DFT results

Q: What does PW91 give for tetragonal BaTiO3 (P4mm) (+1% uniaxial strain along [001])?
A: The volume per atom is 13.4 Å3/atom.
As measured, unstrained BaTiO3 (P4mm) has a volume of 12.86 Å³/atom (diffraction).

Q: What does DFT (PBE) give for Hf2Zr3N5 (R-3m) (-1.5% biaxial strain in the (0001) plane)?
A: The volume per atom is 11.7 Å3/atom.

Q: What does DFT (PBEsol) give for rhombohedral ScIn<sub>2</sub>AlO<sub>6</sub> (R3) (at 15 GPa)?
A: The volume per atom is 10.5 Å3/atom.

Task: estimate the optB88-vdW result for SnSiC2 (R3m).
Answer: volume per atom 13.7 Å3/atom

Task: estimate the DFT (PBE) result for AgLiSb2F12 (R-3m).
Answer: volume per atom 17.8 Å3/atom

Q: What does MACE-MPA-0+D3(BJ) (machine-learned potential) give for TaVO5 (Cm)?
A: The volume per atom is 13.2 Å3/atom.
Experiment gives TaVO5 (Pnma) a volume of 16.19 Å³/atom (diffraction).

Task: estimate the DFT (PBE) result for wurtzite SiGe (-3% uniaxial strain along [11-20]).
Answer: volume per atom 21.4 Å3/atom

Q: What does PET-OMat-S (machine-learned potential) give for monoclinic WAl<sub>4</sub> (Cm) (+0.5% biaxial strain in the (010) plane)?
A: The volume per atom is 16.2 Å3/atom.

Task: estimate the r²SCAN+D3(BJ) result for cubic Na<sub>4</sub>BrCl<sub>3</sub> (Pm-3m) (+1.5% biaxial strain in the (001) plane).
Answer: volume per atom 23.0 Å3/atom

Q: What does GFN1-xTB (tight binding) give for trigonal WMo<sub>3</sub>S<sub>4</sub>Se<sub>4</sub> (P3m1) (+2% biaxial strain in the (0001) plane) (remark: doubtful: it relaxed to a cell whose proportions differ from the given one's by over 8%)?
A: The volume per atom is 19.2 Å3/atom.

Q: What does PET-MAD-S 1.6 (machine-learned potential) give for monoclinic NbMo<sub>3</sub>As<sub>4</sub> (Pm)?
A: The volume per atom is 16.8 Å3/atom.

Q: What does DFT (PBEsol) give for monoclinic Ga<sub>5</sub>P<sub>2</sub>As<sub>2</sub>Sb (Cm) (-3% biaxial strain in the (001) plane)?
A: The volume per atom is 21.8 Å3/atom.

Q: What does PBE+D3(BJ) give for In2GaSe2S2 (P3m1) (at 4 GPa)?
A: The volume per atom is 23.4 Å3/atom.

Task: estimate the DFT (PBEsol) result for rhombohedral Mg<sub>3</sub>Pb<sub>5</sub>S<sub>7</sub>Se (R3m) (-0.8% biaxial strain in the (0001) plane).
Answer: volume per atom 22.6 Å3/atom

Q: What does MACE-MPA-0 (machine-learned potential) give for hexagonal TiWAlC (P-6m2) (at 8 GPa)?
A: The volume per atom is 13.1 Å3/atom.

Q: What does PET-OMAD-S (machine-learned potential) give for SnPbGeSi (Pmm2) (+1.5% biaxial strain in the (001) plane)?
A: The volume per atom is 29.5 Å3/atom.

Task: estimate the DFT (PBEsol) result for calcite-type NaNO<sub>3</sub> (+1.2% biaxial strain in the (0001) plane).
Answer: volume per atom 12.5 Å3/atom
Experiment gives unstrained NaNO3 (R-3c) a volume of 12.28 Å³/atom (diffraction).

Task: estimate the optB88-vdW result for hexagonal LaB<sub>2</sub> (P6/mmm) (+3% biaxial strain in the (11-20) plane).
Answer: volume per atom 14.1 Å3/atom

Q: What does PBE+D3(BJ) give for trigonal PtS<sub>2</sub> (P-3m1) (+3% uniaxial strain along [1-100])?
A: The volume per atom is 17.4 Å3/atom.
Measurements on unstrained PtS2 (P-3m1) find a volume of 18.26 Å³/atom (diffraction).

Q: What does DFT (PBEsol) give for Ti2CuAl (P4/mmm) (-0.5% biaxial strain in the (001) plane)?
A: The volume per atom is 14.7 Å3/atom.

Q: What does PET-MAD-S 1.6+D3(BJ) (machine-learned potential) give for triclinic Ga<sub>4</sub>AlAsPSb<sub>3</sub> (P1) (P1 order with 60% unlike pairs)?
A: The volume per atom is 25.4 Å3/atom.

Q: What does DFT (r2SCAN) give for ZrSi3O8 (Fmm2) (-1.5% biaxial strain in the (100) plane)?
A: The volume per atom is 20.2 Å3/atom.

Task: estimate the SevenNet-l3i5+D3(BJ) (machine-learned potential) result for monoclinic K<sub>4</sub>NaCl<sub>5</sub> (C2/m) (+2% biaxial strain in the (001) plane).
Answer: volume per atom 29.4 Å3/atom

Q: What does rigid-ion Morse (force field) give for trigonal TiO<sub>2</sub> (P3<sub>2</sub>21) (-1.5% biaxial strain in the (0001) plane)?
A: The volume per atom is 18.7 Å3/atom.
When unstrained TiO2 (P42/mnm) is measured, the volume is 10.41 Å³/atom (diffraction).

Q: What does DFT (PBE) give for Sn2Cd4Se3Te3 (Cm)?
A: The volume per atom is 27.9 Å3/atom.

Q: What does DFT (PBEsol) give for tetragonal TiTaGe<sub>2</sub> (P4/mmm)?
A: The volume per atom is 15.9 Å3/atom.

Task: estimate the DFT (PBE) result for rhombohedral Mn<sub>5</sub>Ga<sub>2</sub>C<sub>3</sub> (R3m).
Answer: volume per atom 10.7 Å3/atom

Task: estimate the DFT (r2SCAN) result for tetragonal ScLuIn<sub>2</sub>O<sub>6</sub> (I-42m).
Answer: volume per atom 12.8 Å3/atom

Task: estimate the DFT (PBEsol) result for beta-LiAlH<sub>4</sub> (+1% uniaxial strain along [001]).
Answer: volume per atom 8.5 Å3/atom
As measured, unstrained LiAlH4 (P21/c) has a volume of 11.47 Å³/atom (diffraction).

Q: What does optB88-vdW give for orthorhombic Mg<sub>2</sub>Zn<sub>3</sub>O<sub>5</sub> (Imm2)?
A: The volume per atom is 12.2 Å3/atom.

Q: What does EAM (force field) give for hexagonal Ag<sub>4</sub>CuAl<sub>5</sub> (P-6m2) (remark: doubtful: it relaxed to a cell whose proportions differ from the given one's by over 8%)?
A: The volume per atom is 16.3 Å3/atom.

Q: What does DFT (PBE) give for hexagonal HfSiC<sub>2</sub> (P6<sub>3</sub>mc) (at 6 GPa)?
A: The volume per atom is 12.8 Å3/atom.